Computed values

PBEsol0 run on tetragonal ZrOS, (100) slab, slab thickness = 14.4 Å finished: calculated minimum direct band gap = 2.783 eV
HSE06@PBE run on Li3Al2GaO6 (P31m), (10-10) surface, 4.6 Å film finished: calculated minimum direct band gap = 3.899 eV
HSEsol run on TaVO5 (P2_1/m) finished: calculated minimum direct band gap = 3.315 eV
DFT (LDA) run on SnGeTe2 (Cm) finished: calculated minimum direct band gap = 0.309 eV
DFT (PBE) run on LiSbTe2 (R-3m), (11-20) slab, slab thickness = 8.5 Å finished: calculated minimum direct band gap = 0.966 eV
LAK run on monoclinic HfO2 (P21/c), (010) surface, 7.7 Å film finished: calculated minimum direct band gap = 2.130 eV [measured: bulk HfO2 (monoclinic, P21/c): smallest direct gap = 5.61 eV (powder, 300 K, diffuse reflectance)]
HSE06@PBE run on Na3LiS4 (P-6m2) finished: calculated minimum direct band gap = 2.203 eV
DFT (r2SCAN) run on Ca2Cl3Br (P-6m2), (11-20) slab, slab thickness = 7.1 Å finished: calculated minimum direct band gap = 4.846 eV
HSE06@PBE run on Na2PdC2 (P-3m1), (11-20) slab, slab thickness = 8.9 Å finished: calculated minimum direct band gap = 1.655 eV [measured: bulk Na2PdC2 (P-3m1): smallest direct gap = 2.09 eV (powder, diffuse reflectance)]
HSE06@PBE run on SnGeSSe (P21/m), sheet, 2 layers finished: calculated minimum direct band gap = 1.522 eV
HSEsol run on 4H-Ge, (0001) slab, hydrogen-terminated film, 13.4 Å thick finished: calculated minimum direct band gap = 0.726 eV
hybrid DFT (HSE06) run on In2PAs (P2_13), (001) slab, slab thickness = 3.7 Å finished: calculated minimum direct band gap = 2.669 eV